DFT results

Crystal & Space group & System & Functional & Remark & Average volume per atom [Å³ per atom] & experiment \\
\hline
Co2Ni3Si10 & I4/mmm & - & GGA-PBEsol & - & 12.7 & - \\
ordered Zr0.5Ti0.5N & R-3m & - & PET-OMat-S (machine-learned potential) & - & 10.9 & - \\
Bi2 Y1 & Cmcm & - & PET-OMat-S (machine-learned potential) & - & 30.0 & - \\
zinc-blende GaN & F-43m & at 4.5 GPa & PET-OMat-S (machine-learned potential) & - & 11.5 & GaN (P63mc) at ambient pressure: volume = 11.52 Å³/atom (diffraction) \\
Ge2 Si2 Ta1 Ti1 & F222 & +0.8% biaxial strain in the (001) plane & DFT-LDA & - & 14.7 & - \\
hexagonal close-packed Cd & - & - & GGA-PBE & - & 22.7 & volume = 21.59 Å³/atom (diffraction) \\
ordered Cs2Zn0.5Hg0.5Cl4 & Pm & - & SevenNet-l3i5 (machine-learned potential) & doubtful: it relaxed to a cell whose proportions differ from the given one's by over 8% & 39.3 & - \\
C2 Cr1 Ta2 & R-3m & spins ferromagnetic & GGA-PBEsol & - & 11.6 & - \\
L10 NiFe & - & started as Cmmm & MACE-MPA-0 (machine-learned potential) & - & 11.4 & volume = 11.49 Å³/atom (diffraction) \\
O2 Si1 & P6222 & - & r²SCAN & - & 13.6 & volume = 13.23 Å³/atom (diffraction) \\
ordered In0.5Ga0.5Se0.25Te0.75 & Fmm2 & - & r²SCAN & - & 30.2 & - \\
Hf3 O8 V1 & Pmmm & - & PET-OMat-S (machine-learned potential) & - & 10.5 & - \\
Ca3 Cd1 F8 & Cmmm & -1% uniaxial strain along [001] & GGA-PBE & - & 13.9 & - \\
orthorhombic InS & Pnnm & at 3 GPa & GGA-PBE & - & 22.6 & InS (Pnnm) at ambient pressure: volume = 23.29 Å³/atom (diffraction) \\
ordered HgS0.5Te0.5 & P-4m2 & -0.5% biaxial strain in the (001) plane & r²SCAN & - & 30.5 & - \\
In6 Ni4 Rb1 & P-6m2 & - & SevenNet-l3i5 (machine-learned potential) & - & 20.2 & - \\
B1 Ni1 & P63/mmc & +3% biaxial strain in the (0001) plane & r²SCAN & - & 8.6 & unstrained B1 Ni1 (Cmcm): volume = 8.02 Å³/atom (diffraction) \\
GeSi3 & R3m & - & GFN1-xTB (tight binding) & - & 22.5 & - \\
Ba1 O9 Sr2 Zr3 & Cmmm & - & MACE-MPA-0 (machine-learned potential) & - & 15.0 & - \\
ordered W0.25Mo0.75SSe & P3m1 & -3% uniaxial strain along [11-20] & PBE+D3(BJ) & - & 18.1 & - \\
2H-WSe2 & - & at 6 GPa & optB88-vdW & - & 19.6 & WSe2 (P63/mmc) at ambient pressure: volume = 20.26 Å³/atom (diffraction) \\
C2 Si1 Ti1 & P-4m2 & - & GGA-PBE & - & 11.9 & - \\
ordered Ga0.125Al0.875As0.5Sb0.5 & Cm & +1.5% biaxial strain in the (100) plane & PET-MAD-S 1.6 (machine-learned potential) & - & 26.7 & - \\
Al3 O6 Ti1 & R3 & +0.75% biaxial strain in the (0001) plane & rev-vdW-DF2 & - & 9.3 & - \\